At the HSE level, HgIn₂Se₂ (space group R3̄m) shows a theoretical band gap of 1.7 eV.
According to HLE17, AgO₄PSr (space group I4̄) has a theoretical band gap of 4.1 eV.
At the HSEsol level, IrLa (space group R3̄m) shows a theoretical band gap of 0.0 eV.
According to MN12-SX, alpha-BrNZr has a theoretical band gap of 3.2 eV.
According to HISS, ZnC2N2S2 (space group C2/m) has a theoretical band gap of 5.0 eV.
At the revPBE0 level, GeS₄Sc₂ (space group C2/m) shows a theoretical band gap of 1.7 eV.
According to r2SCAN+SOC, Ag₃AuGa₂La₂Mg₂ (space group C2) has a theoretical band gap of 0.0 eV.
At the optB88-vdW level, NbAl (space group P-6m2) shows a theoretical band gap of 0.0 eV.
According to r2SCAN+D3(BJ), B₂NP (space group P4̄m2) (+3% (110) biaxial strain) has a theoretical band gap of 1.1 eV.
At the r2SCAN+rVV10 level, Al₅NiY (space group P4/mmm) shows a theoretical band gap of 0.0 eV.
At the HSEsol level, NiPdPt₈ (space group P4/m) (-0.8% (001) biaxial strain) shows a theoretical band gap of 0.0 eV.
At the HSE level, BaCuO2 (space group Cmcm) shows a theoretical band gap of 2.5 eV.
At the HSE level, CaMg3P2N6 (space group P1) shows a theoretical band gap of 4.8 eV.
According to AK13, monoclinic O₃W (space group P2₁/c) ([100] axis strained by -3%, remaining dimensions unchanged) has a theoretical band gap of 2.5 eV. In the lab, unstrained O3W (P21/c) shows a band gap of 2.75 eV.
According to GGA-PBEsol, SnGe4Se2Te3 (space group Cm) has a theoretical band gap of 0.2 eV.
According to mBJ, Al2S2Se (space group Imm2) (on the lattice of Ga2S2Se) has a theoretical band gap of 2.2 eV.
At the HSE06+D3(BJ) level, SiP (space group R-3m) (-2% biaxial strain in the (0001) plane) shows a theoretical band gap of 1.1 eV. Measurements on unstrained SiP (Cmc21) find a band gap of 1.71 eV.
At the HISS level, Na2CsNbO4 (space group I-42m) shows a theoretical band gap of 6.3 eV.
According to GW (G0W0 from PBEsol), S₅Sb₂ (space group Fdd2) has a theoretical band gap of 3.0 eV.
At the HSE level, NbFeAs (space group F-43m) shows a theoretical band gap of 1.4 eV.
According to LDA+SOC, Fe₃Si (space group Fm3̄m) has a theoretical band gap of 0.0 eV. As measured, it has a band gap of 0 eV (metallic, no gap).
According to HSE, α-quartz SiO2 (space group P3221) (at 4.5 GPa) has a theoretical band gap of 8.1 eV. Experiment gives SiO2 (quartz, P3121) at ambient pressure a band gap of 9.0 eV (approximate).
At the HSE03 level, ScAu4In (space group Cmmm) shows a theoretical band gap of 0.0 eV.
According to HISS, Ti2CoRuPt2Al2 (space group C222) has a theoretical band gap of 0.0 eV.